At the PBEsol level, ordered SnGe0.5Si1.5N4 (Pm) ((001) biaxial strain, ε = -3%) shows an electron effective mass of 0.36 m_0. According to PBE, La2MoN2O2 (P-6m2) (10 GPa) has a change in cell volume of -5.866 %. According to LDA (VWN), Ni2Si3 (P-3m1) has an average DOS within approximately ±0.2 eV of the Fermi level of 0.472 states/eV per atom. Measurements on Al2Ti (Cmmm) find a volume of 16.09 Å³/atom (diffraction). According to MACE-MPA-0 (machine-learned potential), Al2Ti (Immm) (remark: doubtful: it relaxed to a cell whose proportions differ from the given one's by over 8%) has a V/N of 16.2 Å^3/atom.